Al4HfC4 (P-3m1) was studied in RPBE, where its density of states within about 0.4 eV of the Fermi energy equals 0.111 states/eV per atom.
LiBGeO4 (I-4) (+2.4% biaxial strain in the (001) plane) was studied in r²SCAN+D3(BJ), where its energy relative to the unstrained structure equals 4.872 meV per atom and its average in-plane stress (tensile positive) equals 3.293 GPa.
Ta₃AlC₂ MAX phase (-1% isotropic strain within the (0001) plane) was studied in PET-OMAD-S (machine-learned potential), where its average volume per atom equals 12.9 Å³/atom. Experiment gives unstrained Ta3AlC2 (P63/mmc) a volume of 13.18 Å³/atom (293 K, diffraction).
Within MACE-MPA-0 (machine-learned potential), Sn₂PbSi₅ (Cm) is found to have a GH of 19.32 GPa and a modulus of elasticity (Hill average) of 51.91 GPa.
Within GFN1-xTB (tight binding), CoNiSi₄ (P4/mmm) (-2.25% uniaxial strain parallel to [100]) is found to have an energy relative to the unstrained structure of 2.695 meV per atom and a tension-positive uniaxial stress of -2.475 GPa.
AgAu₂N (P4/mmm) (+1% isotropic strain within the (001) plane) was studied in HSE06+D3(BJ), where its calculated energy band gap equals 0.71 eV.
Within DFT-PBEsol, GdGa2AlO6 (R3) is found to have an average volume per atom of 10.3 Å³/atom.
Within DFT-PBE, La₂Au₃Sb (Pmm2) (+1% isotropic strain within the (001) plane) is found to have an average volume per atom of 26.3 Å³/atom.
HfSi₃C₄ (P3m1) (using the TiSi₃C₄ cell parameters) was studied in SevenNet-0 (machine-learned potential), where its GH equals 60.61 GPa, its modulus of elasticity (Hill average) equals 169.3 GPa, its C11 equals 411.9 GPa, its C12 equals 199.9 GPa, its C13 equals 185.1 GPa and its C33 equals 502.1 GPa.
Within DFT-PBE, Ta₆Cr₃Ni₃C₂ (Imm2) is found to have an a of 8.033 Å, a length of lattice vector b of 8.102 Å and a c-axis length of 11.44 Å.
Within DFT (r2SCAN), Ba₂GaSbO₆ (P4/mmm) (remark: doubtful: it includes the strain energy of another functional's geometry) is found to have a ΔHf of -2.38 eV/atom.
Within PET-OMat-S (machine-learned potential), GeWO5 (Pmc21) (remark: without LO-TO splitting) is found to have a highest phonon wavenumber at q = 0 (without LO–TO splitting) of 941 cm-1.